Formula  Symmetry  Case  Method  Remark  Result  experimental value
Ba2ZrTiO6  Fm-3m  In substituting for Ti, 1 in 4  DFT-HSE06  doubtful  calculated widest gap in the density of states around E$_F$ 3.544 eV; net spin magnetisation per cell 0.250 μB; largest on-site spin moment 0.087 μB  undoped Ba2ZrTiO6 (alloy, Pm-3m): band gap = 3.3 eV (diffuse reflectance)
Mg$_2$CuGaSe$_4$ (magnesium copper gallium selenide)  I-42m  Se-site As ($\mathrm{As_{Se}}$), 1 in 20  MACE-MPA-0+D3(BJ) (machine-learned potential)  -  substitution energy 1.64 eV  -
ZrTaW$_2$C$_4$ (zirconium tantalum tungsten carbide)  P2$_1$/m  (010) surface plane, 6.2 Å film  PET-OMAD-S (machine-learned potential)  -  surface energy σ 3.01 J/m^2  -
Fe-Al compound Fe$_5$Al$_6$  C2/m  -  DFT-r2SCAN  doubtful: it relaxed to a cell whose proportions differ from the given one's by over 8%  density of states N(E) averaged over approximately E$_F$ ± 0.4 eV 0.467 states/eV per atom; spin polarization around the Fermi energy -29.14 %; largest on-site spin moment 2.389 μB  -
Sn3Ge3Si2  Pm  As substituting for Sn (next to 2 Ge, 1 Si and 1 Sn), 1 in 12  DFT-PBEsol  -  substitution energy 0.08 eV  -
Hf3ZrCo2  Pmc21  (110) surface, 3.8 Å film  DFT-PBEsol  -  mean nearest-neighbour distance 2.497 Å; distance between the top and bottom atomic planes of the slab 2.336 Å; shortest interatomic distance 2.469 Å  -
Mg-Y-Zr compound Mg$_6$Y$_2$Zr  P6/mmm  (10-10) surface plane, 7.7 Å film  HSE12s  -  vacuum work function 3.76 eV  -
Ca-Sn-Bi compound Ca$_2$SnBi$_4$  I4/mmm  neutral Ca monovacancy ($\mathrm{V_{Ca}}$), 28-atom cell  DFT-PBEsol  -  density of states N(E) averaged over approximately E$_F$ ± 0.4 eV 0.498 states/eV per atom  -